Al in Pm-3n by DFT-PBEsol (remark: without LO-TO splitting) → maximum zone-center phonon frequency (no LO-TO splitting) 446 1/cm
K2TlTaSe4 in I-42m, on the lattice of Rb2TlTaSe4 by r²SCAN+D3(BJ)-ATM (remark: without LO-TO splitting) → maximum zone-center phonon frequency (no LO-TO splitting) 270 1/cm
Mg2O4Ti in Imma by rigid-ion Morse (force field) (remark: without LO-TO splitting) → maximum zone-center phonon frequency (no LO-TO splitting) 835 1/cm [experiment: Mg2O4Ti (alloy, Fd-3m): highest zone-centre phonon 728 cm⁻¹ (Raman spectroscopy)]
L12 PdPt3 by DFT-PBEsol (remark: without LO-TO splitting) → maximum zone-center phonon frequency (no LO-TO splitting) 211 1/cm
AgCuGe2Sr in I-4m2 by DFT-HSE06 (remark: without LO-TO splitting) → maximum zone-center phonon frequency (no LO-TO splitting) 215 1/cm
Al4NiZn3 in P4/mmm by DFT-PBEsol (remark: without LO-TO splitting) → maximum zone-center phonon frequency (no LO-TO splitting) 284 1/cm
AlMo in Cmcm by DFT-HSE06 (remark: without LO-TO splitting) → maximum zone-center phonon frequency (no LO-TO splitting) 408 1/cm
Li2Tl2STe3 in C2, +1% biaxial strain in the (001) plane, other dimensions held by DFT-r2SCAN (remark: without LO-TO splitting) → maximum zone-center phonon frequency (no LO-TO splitting) 354 1/cm
LiNa2NbS4 in P-42m by PET-OMat-S (machine-learned potential) (remark: without LO-TO splitting) → maximum zone-center phonon frequency (no LO-TO splitting) 454 1/cm
Rb2CrF4 in I4/mmm by DFT-PBEsol (remark: without LO-TO splitting) → maximum zone-center phonon frequency (no LO-TO splitting) 406 1/cm
Hf3MgN4 in Pm-3m by MACE-MPA-0 (machine-learned potential) (remark: without LO-TO splitting) → maximum zone-center phonon frequency (no LO-TO splitting) 456 1/cm
Cu3Sn4 in C2/m, on the lattice of Au3Sn4 by SevenNet-l3i5 (machine-learned potential) (remark: without LO-TO splitting) → maximum zone-center phonon frequency (no LO-TO splitting) 131 1/cm
cubic Laves phase Cr2Ti by DFT-PBEsol (remark: without LO-TO splitting) → maximum zone-center phonon frequency (no LO-TO splitting) 424 1/cm
AuSbSr2 in Fm-3m by DFT-r2SCAN (remark: without LO-TO splitting) → maximum zone-center phonon frequency (no LO-TO splitting) 119 1/cm
In6AlAs6Bi in R3m by PET-MAD-S 1.6 (machine-learned potential) (remark: without LO-TO splitting) → maximum zone-center phonon frequency (no LO-TO splitting) 298 1/cm
Cu2MgO3SeSi in Cm by DFT-PBEsol (remark: without LO-TO splitting) → maximum zone-center phonon frequency (no LO-TO splitting) 895 1/cm
RuAsSe in P21/c, on the lattice of FeAsSe by DFT-HSE06 (remark: without LO-TO splitting) → maximum zone-center phonon frequency (no LO-TO splitting) 388 1/cm
Au3Ba2Pb in Pmm2 by DFT-r2SCAN (remark: without LO-TO splitting) → maximum zone-center phonon frequency (no LO-TO splitting) 123 1/cm
Mg2O4Sn in P-3m1 by DFT-r2SCAN (remark: without LO-TO splitting) → maximum zone-center phonon frequency (no LO-TO splitting) 741 1/cm
O4WY in Cmmm by MACE-MPA-0 (machine-learned potential) (remark: without LO-TO splitting) → maximum zone-center phonon frequency (no LO-TO splitting) 772 1/cm
HgMg3O4 in P-43m by DFT-PBEsol (remark: without LO-TO splitting) → maximum zone-center phonon frequency (no LO-TO splitting) 508 1/cm
AsS2Sc in P1 by DFT-r2SCAN (remark: without LO-TO splitting) → maximum zone-center phonon frequency (no LO-TO splitting) 375 1/cm
In3SbTe2 in Immm, at 1.5 GPa by DFT-r2SCAN (remark: without LO-TO splitting) → maximum zone-center phonon frequency (no LO-TO splitting) 134 1/cm
In4GaPAs4 in R3m by PET-MAD-S 1.6 (machine-learned potential) (remark: without LO-TO splitting) → maximum zone-center phonon frequency (no LO-TO splitting) 341 1/cm
MgZn4SeTe4 in R3m, at 2 GPa by DFT-r2SCAN (remark: without LO-TO splitting) → maximum zone-center phonon frequency (no LO-TO splitting) 311 1/cm
NH4At in Imm2, -1% biaxial strain in the (001) plane by N12 (remark: without LO-TO splitting) → maximum zone-center phonon frequency (no LO-TO splitting) 3369 1/cm
SrZrPd2 in P4/mmm, -0.5% biaxial strain in the (001) plane by DFT-r2SCAN (remark: doubtful: the k-mesh, or the interpolation on it, may be too coarse; without LO-TO splitting) → maximum zone-center phonon frequency (no LO-TO splitting) 178 1/cm
InRu2Y3 in P4/mmm, +2% biaxial strain in the (110) plane, other dimensions held by DFT-HSE06 (remark: without LO-TO splitting) → maximum zone-center phonon frequency (no LO-TO splitting) 210 1/cm
Ba3Cl3P in Pm-3m by DFT (LDA) (remark: without LO-TO splitting) → maximum zone-center phonon frequency (no LO-TO splitting) 170 1/cm
AgLaSb2Zn in P3m1 by PET-MAD-S 1.6 (machine-learned potential) (remark: without LO-TO splitting) → maximum zone-center phonon frequency (no LO-TO splitting) 158 1/cm
AsCsHg4P2 in P4/mmm by SG4 (remark: without LO-TO splitting) → maximum zone-center phonon frequency (no LO-TO splitting) 193 1/cm
Fe2PdPt in P4/mmm by DFT-HSE06 (remark: without LO-TO splitting) → maximum zone-center phonon frequency (no LO-TO splitting) 241 1/cm